Computed values

TaSiC₂ (space group #156) by PET-OMat-S (machine-learned potential) → elastic constant C44 39.61 GPa
Ti (space group #225) by DFT-LDA → elastic constant C44 57.26 GPa, Poisson's ratio (Voigt–Reuss–Hill average) 0.374, polycrystalline P-wave velocity 5.790 km s⁻¹, vt (polycrystal) 2.594 km s⁻¹, Debye temperature derived from elastic moduli 345.3 K [expt.: Ti (P63/mmc): longitudinal speed of sound = 6100 m/s (298 K), transverse speed of sound = 3.125 km/s (polycrystal, 295 K); Ti (hcp, P63/mmc): Poisson's ratio = 0.33; Ti (α, A3, P63/mmc): Debye temperature = 415 K]
InGa4P5 (space group I-4m2) by GFN1-xTB (tight binding) → elastic constant C44 47.43 GPa, Poisson's ratio (Voigt–Reuss–Hill average) 0.276, Vickers hardness predicted by an empirical model 5.685 GPa, polycrystalline P-wave velocity 5.544 km s⁻¹, vt (polycrystal) 3.082 km s⁻¹, Debye temperature derived from elastic moduli 359.4 K
CaGa₂P₂ (space group #194) by PET-OMAD-S (machine-learned potential) → elastic constant C44 44.03 GPa, Poisson's ratio (Voigt–Reuss–Hill average) 0.220, polycrystalline P-wave velocity 5.716 km s⁻¹, vt (polycrystal) 3.425 km s⁻¹, Debye temperature derived from elastic moduli 412.0 K
rocksalt NbC by GGA-PBEsol → elastic constant C44 179.6 GPa, Poisson's ratio (Voigt–Reuss–Hill average) 0.221, polycrystalline P-wave velocity 8.821 km s⁻¹, vt (polycrystal) 5.280 km s⁻¹, Debye temperature derived from elastic moduli 782.1 K [expt.: C44 = 150 GPa (rock salt, single crystal), Poisson's ratio = 0.21 (fcc), Debye temperature = 761 K (calorimetric, per gram-atom of alloy, low-temperature heat capacity)]
MoZrN₂ (space group #123), using the HfZrN₂ cell parameters by PET-OMat-S (machine-learned potential) → elastic constant C44 55.68 GPa, Poisson's ratio (Voigt–Reuss–Hill average) 0.306, polycrystalline P-wave velocity 6.294 km s⁻¹, vt (polycrystal) 3.328 km s⁻¹, Debye temperature derived from elastic moduli 485.2 K
Ca2ZrTiO6 (space group P4/mmm), on the lattice of Sr2ZrTiO6 by SevenNet-l3i5 (machine-learned potential) → elastic constant C44 67.83 GPa
ScYN₂ (space group #123) by DFT-LDA → elastic constant C44 144.0 GPa
NiCuAl2 (space group P-6m2) by PET-OMat-S (machine-learned potential) → elastic constant C44 87.21 GPa, Poisson's ratio (Voigt–Reuss–Hill average) 0.267, polycrystalline P-wave velocity 6.160 km s⁻¹, vt (polycrystal) 3.474 km s⁻¹, Debye temperature derived from elastic moduli 489.2 K
HfWC₂ (space group #123), using the HfTaC₂ cell parameters by PET-MAD-S 1.6 (machine-learned potential) → elastic constant C44 113.1 GPa, Poisson's ratio (Voigt–Reuss–Hill average) 0.244, polycrystalline P-wave velocity 5.501 km s⁻¹, vt (polycrystal) 3.200 km s⁻¹, Debye temperature derived from elastic moduli 465.7 K
Sn₃S₂Se (space group #164) by r²SCAN → elastic constant C44 48.24 GPa, Poisson's ratio (Voigt–Reuss–Hill average) 0.261, polycrystalline P-wave velocity 4.269 km s⁻¹, vt (polycrystal) 2.427 km s⁻¹, Debye temperature derived from elastic moduli 273.3 K
LaAg (space group #221) by GGA-PBE → elastic constant C44 21.71 GPa, ħω_p (directional average) 4.854 eV, bulk resistivity × MFP, directional mean 11.18 10⁻¹⁶ Ω m², Poisson's ratio (Voigt–Reuss–Hill average) 0.375, polycrystalline P-wave velocity 3.075 km s⁻¹, vt (polycrystal) 1.376 km s⁻¹ [expt.: C44 = 20.9 GPa (270 K, elastic constant measurement)]
AlTaC₂ (space group #123) by MACE-MPA-0 (machine-learned potential) → elastic constant C44 102.2 GPa, Poisson's ratio (Voigt–Reuss–Hill average) 0.273, polycrystalline P-wave velocity 6.497 km s⁻¹, vt (polycrystal) 3.629 km s⁻¹, Debye temperature derived from elastic moduli 545.0 K
wurtzite ZnSe (space group P63mc) by MACE-MPA-0+D3(BJ) (machine-learned potential) → elastic constant C44 22.85 GPa, Poisson's ratio (Voigt–Reuss–Hill average) 0.326, polycrystalline P-wave velocity 4.405 km s⁻¹, vt (polycrystal) 2.236 km s⁻¹, Debye temperature derived from elastic moduli 262.7 K [expt.: ZnSe (F-43m): Poisson's ratio = 0.29, longitudinal speed of sound = 4.27 km/s (298 K), transverse speed of sound = 2.46 km/s; ZnSe (cubic, F-43m): Debye temperature = 273 K (300 K)]
ordered RuGe₀.₇₅Si₀.₂₅ (space group #146) by PET-MAD-S 1.6 (machine-learned potential) → elastic constant C44 57.01 GPa
NiPd (space group P-6m2) by MACE-MPA-0 (machine-learned potential) → elastic constant C44 56.59 GPa, Poisson's ratio (Voigt–Reuss–Hill average) 0.329, polycrystalline P-wave velocity 4.989 km s⁻¹, vt (polycrystal) 2.519 km s⁻¹, Debye temperature derived from elastic moduli 354.2 K
ordered Sc₀.₅In₀.₅N (space group #156) by PET-OMat-S (machine-learned potential) → elastic constant C44 49.34 GPa, Poisson's ratio (Voigt–Reuss–Hill average) 0.326, polycrystalline P-wave velocity 6.191 km s⁻¹, vt (polycrystal) 3.148 km s⁻¹, Debye temperature derived from elastic moduli 423.2 K
ScGaAl₄N₆ (space group #156) by SevenNet-0 (machine-learned potential) → elastic constant C44 70.14 GPa
hexagonal CdTe, initially wurtzite by bond-order (force field) → elastic constant C44 14.11 GPa, Poisson's ratio (Voigt–Reuss–Hill average) 0.313, polycrystalline P-wave velocity 3.151 km s⁻¹, vt (polycrystal) 1.644 km s⁻¹, Debye temperature derived from elastic moduli 168.8 K [expt.: CdTe (F-43m): longitudinal speed of sound = 3.08 km/s, Debye temperature = 158 K; CdTe (zincblende, F-43m): Poisson's ratio = 0.41, transverse speed of sound = 1.7 km/s (300 K)]
ordered SnS₀.₅Se₀.₅ (space group #123) by DFT-LDA → elastic constant C44 16.13 GPa
ordered In₀.₂₅Ga₀.₇₅Sb (space group #156) by GGA-PBEsol (remark: doubtful) → elastic constant C44 21.72 GPa, Poisson's ratio (Voigt–Reuss–Hill average) 0.278, Vickers hardness predicted by an empirical model 3.783 GPa, polycrystalline P-wave velocity 3.815 km s⁻¹, vt (polycrystal) 2.115 km s⁻¹, Debye temperature derived from elastic moduli 225.6 K
ordered Ge₀.₈₇₅Si₀.₁₂₅ (space group #156) by MACE-MPA-0 (machine-learned potential) → elastic constant C44 39.76 GPa
CuAu-ordered InGaP2 (space group P-4m2) by GFN1-xTB (tight binding) → elastic constant C44 42.22 GPa, Poisson's ratio (Voigt–Reuss–Hill average) 0.305, Vickers hardness predicted by an empirical model 4.881 GPa, polycrystalline P-wave velocity 5.207 km s⁻¹, vt (polycrystal) 2.757 km s⁻¹, Debye temperature derived from elastic moduli 317.8 K
Fe₂CoNi (space group #166) by SevenNet-0 (machine-learned potential) → elastic constant C44 37.94 GPa, Poisson's ratio (Voigt–Reuss–Hill average) 0.359, polycrystalline P-wave velocity 5.224 km s⁻¹, vt (polycrystal) 2.447 km s⁻¹, Debye temperature derived from elastic moduli 365.5 K
MgTiO3 (space group R3m) by rigid-ion Morse (force field) (remark: doubtful: the cell is unstable against strain in DFT) → elastic constant C44 2.31 GPa, Poisson's ratio (Voigt–Reuss–Hill average) 0.396
Fe₄PbSi₃ (space group #146) by PET-OMat-S (machine-learned potential) → elastic constant C44 52.79 GPa
HfMoN₂ (space group #164) by SevenNet-0 (machine-learned potential) → elastic constant C44 77.37 GPa, Poisson's ratio (Voigt–Reuss–Hill average) 0.385, polycrystalline P-wave velocity 5.793 km s⁻¹, vt (polycrystal) 2.504 km s⁻¹, Debye temperature derived from elastic moduli 380.2 K
face-centered cubic Au by GGA-PBE → elastic constant C44 26.86 GPa, Poisson's ratio (Voigt–Reuss–Hill average) 0.437, polycrystalline P-wave velocity 3.035 km s⁻¹, vt (polycrystal) 1.013 km s⁻¹, Debye temperature derived from elastic moduli 131.0 K [expt.: C44 = 42 GPa (cubic, single crystal, 296.5 K), Poisson's ratio = 0.42 (fcc, as drawn), longitudinal speed of sound = 3240 m/s (293 K, hard drawn), transverse speed of sound = 1200 m/s (293 K, hard-drawn), Debye temperature = 165 K (compiled low-temperature limit)]
rocksalt TiC (space group #225) by GGA-PBEsol → elastic constant C44 173.5 GPa, Poisson's ratio (Voigt–Reuss–Hill average) 0.214, polycrystalline P-wave velocity 10.24 km s⁻¹, vt (polycrystal) 6.175 km s⁻¹, Debye temperature derived from elastic moduli 945.9 K [expt.: C44 = 175 GPa (cubic, single crystal, 298 K), Poisson's ratio = 0.19 (face centered cubic), longitudinal speed of sound = 10.09 km/s (ceramic, 96% dense, pulse-echo ultrasonic), transverse speed of sound = 6.1 km/s (ceramic, 96% dense, pulse-echo ultrasonic), Debye temperature = 935 K (single crystal, 295 K, from elastic constants, ultrasonic coherent pulse/cw velocities along [110])]
Al₂PN (space group #115) by PET-OMAD-S (machine-learned potential) → elastic constant C44 79.90 GPa
MgZnSe2 (space group P3m1) by PET-OMat-S (machine-learned potential) → elastic constant C44 16.52 GPa
PbLa₂SnO₆ (space group #146) by SevenNet-l3i5 (machine-learned potential) → elastic constant C44 34.93 GPa, Poisson's ratio (Voigt–Reuss–Hill average) 0.346, polycrystalline P-wave velocity 4.429 km s⁻¹, vt (polycrystal) 2.147 km s⁻¹, Debye temperature derived from elastic moduli 280.2 K